Calculated properties

- TiAl (R-3m), (10-11) surface, 10.0 Å film: HISS (remark: doubtful: it includes the strain energy of another functional's geometry) surface energy γ 1.67 J m-2
- Ni6BSi2 (P31m): optPBE-vdW density of states within about 0.4 eV of the Fermi energy 0.508 states/eV per atom
- YO (R-3m): hybrid DFT (HSE06) computed energy separation between the highest filled and lowest empty states 0.033 eV
- HfTiN (11-20) (P3m1), 9.3 Å thin film: DFT (r2SCAN) average nearest-neighbour interatomic distance 2.076 Å, separation of the film's two opposite outermost atomic planes 7.856 Å, shortest interatomic contact 1.935 Å
- CaMn2I6 (P-31m), iodine-site tellurium, site fraction 1/18: r²SCAN+rVV10 a-axis length 7.323 Å, lattice constant c 6.890 Å, ⟨dNN⟩ (dopant site, 3-fold coordination) 2.869 Å, atomic volume change ΔΩ/Ω0 -0.874 %
- Sc4GaC2Sb (P-6m2), (11-20) surface, 6.6 Å film: DFT (LDA) (remark: doubtful: it includes the strain energy of another functional's geometry) surface energy γ 1.48 J m-2
- Mg4PtPdGe2, slab cut parallel to the (11-20) plane, thickness ~9 Å, Hg replacing the outermost Mg atoms: DFT-PBEsol average nearest-neighbour interatomic distance 2.616 Å, height difference Δz between the highest and lowest atoms 7.849 Å, minimum distance d_min from a substitution site to any atom in the rest of the slab 2.804 Å
- Zr4N, (110) film, about 11 Å thick: DFT (r2SCAN) density of states within about 0.2 eV of the Fermi energy 0.902 states/eV per atom
- PtPd3Cu3 (R-3): DFT (r2SCAN) volume 13.6 Å3/atom
- Mg4Pt2PdAu (R-3m), neutral magnesium vacancy defect (14-fold site), 32-atom simulation cell: hybrid DFT (HSE06) density of states within about 0.4 eV of the Fermi energy 0.297 states/eV per atom
- Co3PdN (Pm-3m), palladium-site indium, site fraction 1/8: DFT-PBEsol energy of substitution -0.29 eV
- In5AlAs4Sb2 (Pm): PET-OMAD-S (machine-learned potential) bulk modulus 50 GPa
- Sc3Pd12In (P4/mmm): DFT-PBEsol elastic stiffness c33 217.1 GPa, elastic stiffness c44 92.82 GPa, Poisson's ratio (Voigt–Reuss–Hill average) 0.334
- MnCo4 (I4/m): DFT (LDA) magnetic moment per atom 1.58 μ_B/atom
- BaTiNiAs2, slab cut parallel to the (100) plane, thickness ~12 Å, Ta replacing the outermost Ti atoms: DFT (r2SCAN) density of states within about 0.2 eV of the Fermi energy 0.311 states/eV per atom, spin polarization near EF -0.27 %, maximum atom-resolved spin moment 0.548 μB
- LaY4Ag (P4/mmm): rev-vdW-DF2 (remark: doubtful: it includes the strain energy of another functional's geometry) formation energy per atom -0.07 eV per atom
- Ga2Al2P3As (Pm), neutral phosphorus vacancy defect (site 3 of 3), supercell size: 32 atoms, reference: pure elements: DFT-PBEsol formation enthalpy 3.66 eV
- TeO3 (P6_322): hybrid DFT (HSE06) computed largest gap near EF 1.879 eV, computed energy separation between the highest filled and lowest empty states 1.879 eV; vs measured: TeO3 (R-3c): optical gap = 3.1 eV (at an unstated temperature, by diffuse reflectance)
- Pb2Sn4S3Se3 (110) (P2/m), 7.2 Å thin film: vdW-DF2 valence band maximum below the vacuum level 5.20 eV
- V4GaGe (P4/mmm): PET-OMat-S (machine-learned potential) elastic stiffness c44 89.78 GPa, Poisson's ratio (Voigt–Reuss–Hill average) 0.294, polycrystalline longitudinal elastic wave velocity vl 6.251 km/s, polycrystalline transverse sound velocity 3.376 km/s, ΘD (elastic) 466.6 K
- ZrIrCoZn (110) (F-43m), 10.8 Å thin film: MACE-MPA-0 (machine-learned potential) surface energy γ 1.72 J m-2
- CuSn2As3 (Cc): MACE-MPA-0 (machine-learned potential) formation energy per atom -0.06 eV per atom
- CuPtF6 (10-10) (R-3), 7.2 Å thin film: DFT (r2SCAN) magnetic moment per atom 0.23 μ_B/atom
- HfZr2PtTe8 (P3m1), tellurium-site antimony (site 3 of 8), site fraction 1/32: r²SCAN+D3(BJ) density of states within about 0.4 eV of the Fermi energy 0.233 states/eV per atom